Simulation summary

HSE06 hybrid DFT run on AlGaO2S2Zn (C2, monoclinic) finished: volume = 16.6 Å³ per atom
HSE06 hybrid DFT run on Cd2SnSiAs4 (I-42m), +1.2% uniaxial strain along [100] finished: volume = 26.2 Å³ per atom
HSE06 hybrid DFT run on Nb3Ni2 (I4/mmm, tetragonal) finished: volume = 15.0 Å³ per atom
PET-MAD-S 1.6 (machine-learned potential) run on Ag2F6HgMg (R-3, rhombohedral) finished: volume = 13.8 Å³ per atom
CHGNet 0.3.0 (machine-learned potential) run on MnRh (Pm-3m, cubic), +1.6% (110) biaxial strain finished: volume = 14.2 Å³ per atom [measured: unstrained MnRh (Pm-3m): volume = 14.10 Å³/atom (diffraction)]
rigid-ion Morse (force field) run on SnO2 (stannic oxide) (Pbca, orthorhombic) (remark: doubtful: this method may have relaxed the cell to another structure than the given one) finished: volume = 11.4 Å³ per atom [measured: SnO2 (P42/mnm): volume = 11.92 Å³/atom (diffraction)]
vdW-DF3-opt1 run on Mo2O3 (R-3c) finished: volume = 10.4 Å³ per atom
PET-MAD-S 1.6 (machine-learned potential) run on AgBiF2Se (Cmcm, orthorhombic) finished: volume = 21.6 Å³ per atom
DFT (PBEsol) run on β-PbO2 (P42/mnm) finished: volume = 14.2 Å³ per atom [measured: volume = 13.87 Å³/atom (diffraction)]
PET-OMat-S (machine-learned potential) run on Ga3Al2P3Sb2 (Imm2), -3% biaxial strain in the (001) plane finished: volume = 23.3 Å³ per atom
r²SCAN+D3(BJ) run on BaMgPH (P63mc), -3% biaxial strain in the (0001) plane finished: volume = 21.8 Å³ per atom
MACE-MPA-0 (machine-learned potential) run on chalcopyrite CuGaTe2 (I-42d), +1.5% uniaxial strain along [001] finished: volume = 28.5 Å³ per atom
rigid-ion Morse (force field) run on GeO8SiSr4 (F222, orthorhombic) finished: volume = 16.2 Å³ per atom
HSE12 run on ClHgTl (P4/nmm, tetragonal) finished: volume = 32.3 Å³ per atom
DFT (PBEsol) run on Au3CdY4 (P4/mmm, tetragonal) finished: volume = 23.0 Å³ per atom
SevenNet-0 (machine-learned potential) run on ZnTiO3 (zinc metatitanate) (P-1, triclinic), +2% (001) biaxial strain finished: volume = 15.0 Å³ per atom
HSE06 hybrid DFT run on TaAu4 (I4/mmm) finished: volume = 17.5 Å³ per atom
DFT-LDA run on defect stannite zinc gallium selenide (I-42m, tetragonal) finished: volume = 22.6 Å³ per atom
r²SCAN+rVV10+SOC run on Ge3Si6Sn (I-4m2, tetragonal) finished: volume = 22.0 Å³ per atom
r2SCAN meta-GGA run on defect stannite cadmium indium telluride finished: volume = 36.2 Å³ per atom [measured: CdIn2Te4 (I-4): volume = 34.10 Å³/atom (diffraction)]
AM05 run on zinc-blende indium(III) phosphide (F-43m, cubic) finished: volume = 25.5 Å³ per atom [measured: volume = 25.41 Å³/atom (diffraction)]
r2SCAN meta-GGA run on Li2TiF6 (lithium hexafluorotitanate) (P-31m, trigonal) finished: volume = 10.0 Å³ per atom [measured: Li2TiF6 (P42/mnm): volume = 10.64 Å³/atom (diffraction)]
AFQMC run on F3MgTl fluoroperovskite finished: volume = 13.7 Å³ per atom
HSE06 hybrid DFT run on wurtz-stannite Cu2MnS4Si finished: volume = 18.9 Å³ per atom
HSE06+D3(BJ) run on As3F4O4Sb (P1, triclinic) finished: volume = 17.0 Å³ per atom
HSE06 hybrid DFT run on BaSrCd4Ag2Zn2 (Amm2) finished: volume = 25.7 Å³ per atom
DFT (PBEsol) run on Li2CdGeS2Te2 (Fmm2) finished: volume = 25.0 Å³ per atom
SevenNet-l3i5 (machine-learned potential) run on AgSi2SrZn (I-4m2, tetragonal) finished: volume = 19.8 Å³ per atom
PET-OMat-S (machine-learned potential) run on GeSiTa (P3212, trigonal) finished: volume = 15.6 Å³ per atom
vdW-DF-cx run on Ba2H8PdPt (C2/m, monoclinic) finished: volume = 13.7 Å³ per atom
DFT-LDA run on ZnS (zinc(II) sulfide) (Pmmn, orthorhombic) finished: volume = 20.4 Å³ per atom [measured: ZnS (4-layer polytype, P63mc): volume = 19.81 Å³/atom (diffraction)]
Stillinger-Weber (force field) run on Cd3S2Te2Zn (Pmm2, orthorhombic) finished: volume = 27.7 Å³ per atom